Simulation summary

SrBe3O4 [R3] by r²SCAN => V/N 10.3 A^3/atom; vs observed: SrBe3O4 (P-62c): volume 10.21 Å³/atom (diffraction)
AgC5N6H3 [P21/c] by r2SCAN+D4 => V/N 10.4 A^3/atom; vs observed: volume 10.72 Å³/atom (273 K, diffraction)